Compound	Space group	Case	Functional	Remark	Total (electronic + ionic) dielectric constant	measured
SrH2	Fm-3m	-	PBEsol	-	9	-
zinc-blende GaN	F-43m	+2.25% uniaxial strain along [111]	PBE	-	11	unstrained GaN (zincblende, F-43m): static permittivity 9.3
Ruddlesden-Popper Ba<sub>2</sub>PbO<sub>4</sub>	-	[001], [110] shear strain component = +1.8%	PBE	-	40	-
BaI<sub>2</sub>	Pnma, No. 62	-	PBEsol	-	12	-
rock-salt SrSe	Fm-3m	+3% biaxial strain in the (001) plane, other dimensions held	PBEsol	-	13	unstrained SrSe (Fm-3m): static permittivity 8.5
ordered WS<sub>0.5</sub>Se<sub>1.5</sub>	Pmn2<sub>1</sub>, No. 31	(001)-plane biaxial strain: -1.5%	PBE+D3(BJ)	doubtful	13	-
SrSnO3	Pm-3m	at 20 GPa	LDA	-	32	SrSnO3 (Pnma) at ambient pressure: static permittivity 12 (ceramic)
monoclinic Ga2S3	Cc	-	r2SCAN	-	9	Ga2S3 (γ, F-43m): static permittivity 7.5 (298 K, infrared reflectivity)
half-Heusler TiCoAs	F-43m, No. 216	under 5 GPa	PBEsol	-	28	-
rhombohedral LaAlO<sub>3</sub>	-	[0001] axis strained uniaxially by +1%	PBEsol	-	28	unstrained LaAlO3 (rhombohedral perovskite, R-3c): static permittivity 23.4 (ceramic, 298 K, microwave frequency)
Y2InN3	P-3m1	at 5 GPa	r2SCAN	-	36	-
B<sub>3</sub>Sb<sub>2</sub>As	Imm2, No. 44	(001)-plane biaxial strain: -1.5%	PBEsol	doubtful	11	-
Ge3Si3N8	R3	on the lattice of Zr3Si3N8	PBEsol	doubtful	16	-
Cd2SiMoO7	Cm	-	PBEsol	-	11	-
rock salt RbCl	Fm-3m, No. 225	-	PBE	-	6	static permittivity 4.95 (B1, at 0.86 MHz, relative to benzene at 20 C)
Ge<sub>2</sub>ZrSnO<sub>6</sub>	R3m, No. 160	under 9 GPa	PBEsol	-	15	-
ordered Ba<sub>0.5</sub>Sr<sub>0.5</sub>F<sub>2</sub>	R-3m, No. 166	-	PBEsol	-	8	-
MgSiAs<sub>2</sub>	Pna2<sub>1</sub>, No. 33	fixed MgSiP<sub>2</sub> cell	PBEsol	-	12	-
GaAlPAs	R3m, No. 160	(11-20)-plane biaxial strain: +0.5%	PBEsol	doubtful	13	-
ordered Cs<sub>0.5</sub>K<sub>0.5</sub>Br	P-3m1, No. 164	-	PBEsol	-	6	-
CaMg<sub>2</sub>Sb<sub>2</sub>	P-3m1, No. 164	[11-20] axis strained uniaxially by -1%	PBE	-	17	-
Sn2GeSiO8	P2/m	-	PBEsol	-	14	-
InGa<sub>5</sub>P<sub>6</sub>	Cm, No. 8	(001)-plane biaxial strain: +3%	PBE	doubtful	14	-
WMoSe2Te2	P-6m2	-1.5% biaxial strain in the (0001) plane	PBE+D3(BJ)	doubtful	18	-